Simulation summary

formula; symmetry; case; functional; remark; result; experiment
tetragonal WGeSi; I4mm; -; RPBE; -; density of states within about 0.2 eV of the Fermi level 0.187 states/eV per atom; -
rhombohedral Pb2ZrTiO6 (PZT 50/50); R3m; -; GGA-PBE; -; energy of formation -2.37 eV per atom; -
monoclinic CoPd3Si4; Pm; -; LDA; -; density of states within about 0.2 eV of the Fermi level 0.289 states/eV per atom; -
Ti8C5; R-3m; at 12 GPa; GGA-PBE; -; density of states within about 0.4 eV of the Fermi level 0.483 states/eV per atom; -
CeTe; Fm-3m; -; HSEsol; -; theoretical band gap 0.00 eV; -
trigonal GaAlBAs3; P3m1; -; PET-MAD-S 1.6 (machine-learned potential); without LO-TO splitting; top optical phonon 620 cm⁻¹; -
tetragonal LuNi2B2C (lutetium nickel borocarbide); I4/mmm; biaxially strained by +3.6% in the (110) plane; GGA-PBE; -; theoretical band gap 0.00 eV; unstrained LuNi2B2C (I4/mmm): band gap 0 eV (a metal, no gap)
tetragonal RuMnGa2; P4/mmm; pressure: 6 GPa; GGA-PBE; doubtful; largest spin moment on one atom 2.464 μB; -
trigonal Ga2B4N5As; P3m1; pressure: 1.5 GPa; PBE+D3(BJ); -; change in volume -3.332 %; -
trigonal In2AlP2As; P3m1; pressure: 2 GPa; GW (G0W0@PBE); -; theoretical band gap 1.58 eV; -
monoclinic Pt2Ru2GeSi3; Pm; biaxially strained by -1.5% in the (001) plane; GGA-PBEsol; -; "energy relative to the unstrained cell 6.286 meV/atom; mean in-plane stress, positive in tension -4.982 GPa"; -
orthorhombic ordered Sn0.25Si0.75; Pmma; uniaxial [010] strain of +3%; WC; doubtful: the k-mesh, or the interpolation on it, may be too coarse; density of states within about 0.2 eV of the Fermi level 0.171 states/eV per atom; -